Computed values

Pd₆HfSn [Fm3̄m]; r2SCAN meta-GGA; volume 15.9 Å³ per atom
InSbO₃ [R3m]; DFT-LDA; volume 15.0 Å³ per atom
Ti₄ZrRh [P4/mmm]; TM; volume 17.1 Å³ per atom
LuHfSbO₆ [P312]; r2SCAN meta-GGA; volume 12.9 Å³ per atom
MoCdInF₆ [P312]; DFT (PBEsol); volume 18.0 Å³ per atom
Ta₅W [Cmmm]; HSE06 hybrid DFT; volume 17.7 Å³ per atom
SbOF [R-3m]; PBEsol+D3(BJ); volume 14.5 Å³ per atom [experimental value: SbOF (Pnma): volume = 16.62 Å³/atom (diffraction)]
MoIr₃ [P6₃/mmc], ε_biax = +1.5% in the (0001) plane; r2SCAN meta-GGA; volume 14.7 Å³ per atom [experimental value: unstrained MoIr3 (P63/mmc): volume = 14.29 Å³/atom (diffraction)]
MgPb₂I₆ [C2/m], -3% uniaxial strain parallel to [010]; HSE06+D3(BJ); volume 37.5 Å³ per atom
ZnGaAlS₃O [P1]; HSE06 hybrid DFT; volume 18.9 Å³ per atom
MgZn₃O₄ [R3̄m]; r2SCAN meta-GGA; volume 9.6 Å³ per atom
Ga₃AlP₂As₂ [R3m]; PBE0; volume 21.6 Å³ per atom